Simulation summary

Task: estimate the PBEsol result for Na2Zn2CSe in P4mm (-1.2% uniaxial strain along [001]).
Answer: unit-cell edge length a 3.831 Å, crystal density 4.350 g/cm3, average nearest-neighbour interatomic distance 2.442 Å and average transverse strain 0.008 %

Q: What does PBE give for TaVN2 in Pmm2 (ε_[100] = -2%, uniaxial)?
A: The lowest ω_opt(Γ) (< 0 if imaginary) is 235.3 cm⁻¹.

Q: What does PBE give for Al2NP in P3m1 ((11-20)-plane biaxial strain: +2%)?
A: The lowest ω_opt(Γ) (< 0 if imaginary) is 150.0 cm⁻¹.

Q: What does rev-vdW-DF2 give for SnBr2 in P-3m1?
A: The Voigt–Reuss–Hill shear modulus is 7.48 GPa, the Hill-averaged Young's modulus is 19.39 GPa, the elastic stiffness constant C11 is 31.93 GPa, the elastic stiffness constant C12 is 10.87 GPa and the elastic stiffness constant C13 is 10.73 GPa.

Q: What does LDA give for BiGaSe2Te in R3m (remark: doubtful: it includes the strain energy of another functional's geometry)?
A: The heat of formation is -0.28 eV per atom.

Task: estimate the PBE result for Sn3GeSi2N8 in Pm (+2% uniaxial strain along [001]) (remark: doubtful).
Answer: direction-averaged hole mass m_h (harmonic mean) 2.070 m₀

Task: estimate the rigid-ion Morse (force field) result for CuScSn2O6 in R3 (remark: without LO-TO splitting).
Answer: top zone-centre optical mode 775 cm⁻¹

Q: What does PBEsol give for a 2D sheet of SnSb2S2Te2 (biaxially strained in plane by -0.5%) (remark: doubtful)?
A: The VBM depth below vacuum is 4.56 eV.

Task: estimate the PBEsol result for CdCrSe2 in R3m (ε_[11-20] = -2%, uniaxial).
Answer: calculated E_g 0.00 eV

Task: estimate the GFN1-xTB (tight binding) result for HfSi3C4 in P3m1 (under 15 GPa) (remark: doubtful).
Answer: direction-averaged hole mass m_h (harmonic mean) 3.603 m₀

Q: What does PBE give for Y3TlZnP4 in P-43m (remark: without LO-TO splitting)?
A: The top zone-centre optical mode is 297 cm⁻¹.

Task: estimate the rSCAN result for diamond-cubic Ge in Fd-3m (remark: without LO-TO splitting).
Answer: top zone-centre optical mode 297 cm⁻¹
As measured, it has a highest zone-centre phonon of 300 cm⁻¹ (at room temperature, by Raman spectroscopy, on intrinsic Ge).

Task: estimate the PBE result for HgBi2 in P6/mmm.
Answer: calculated E_g 0.00 eV

Task: estimate the HSE06 result for SnO in P4/nmm (in the unit cell of PbO).
Answer: calculated minimum direct energy gap 2.573 eV
Measurements on unstrained SnO (P4/nmm) find a smallest direct gap of 2.5 eV.

Task: estimate the MACE-MPA-0 (machine-learned potential) result for PbZn5SeTe5 in P3m1.
Answer: heat of formation -0.46 eV per atom

Task: estimate the PBEsol result for ScTaNb2Mn2 in Imm2.
Answer: volume per atom 15.9 Å^3/atom